formula & space group & system & method & volume [Å³/atom] & lab value \\
\hline
C14H14N4O6 & P-1 & -2.4% uniaxial strain along [010] & HSE06+D3 & 9 & unstrained C14H14N4O6 (P-1): volume 9.08 Å³/atom (100 K, diffraction) \\
Al₅P₂As₂Sb & R3m, rhombohedral & - & LDA & 23 & - \\